First-principles data

Calculations on tetragonal intermetallic Fe₆PtAu in No. 123 (+1.5% uniaxial strain along [110]) with EAM (force field) yield a volume of 12 Å³/atom.
Experimentally, Li2MgPb (Fm-3m) has a volume of 19.49 Å³/atom (diffraction). With PBE, we obtain for hexagonal intermetallic Li₂MgPb in No. 194 a volume of 23 Å³/atom.
With EAM (force field), we obtain for L12 PdAu₃ a shear modulus (Hill average) of 33.56 GPa, a Young's modulus (Hill average) of 94.59 GPa, an elastic constant C11 of 198.1 GPa, an elastic constant C12 of 161.4 GPa, an elastic constant C44 of 50.34 GPa and a Poisson's ratio (Hill average) of 0.409.
Calculations on a 2D sheet of WTeSe (+0.75% biaxial strain in its plane) with Stillinger-Weber (force field) (remark: without LO-TO splitting) yield a top optical phonon of 339 cm-1.
Calculations on orthorhombic Al₃B₅C in No. 38 (+3% biaxial strain in the (001) plane, other dimensions held) with PBE yield a density of states within about 0.2 eV of the Fermi level of 0.183 states/eV per atom, an energy relative to the unstrained cell of 18.51 meV/atom and a mean in-plane stress, positive in tension of 10.87 GPa.
With PBE, we obtain for La3YMn4Ge4 in P4mm an energy of formation of -0.5 eV/atom.
Calculations on α-quartz GeO₂ in No. 154 with r2SCAN yield a lowest optical phonon at the zone centre (negative if imaginary) of 120.9 cm⁻¹.
Calculations on In3AlN4 in P3m1 with MACE-MPA-0 (machine-learned potential) yield a volume of 15 Å³/atom.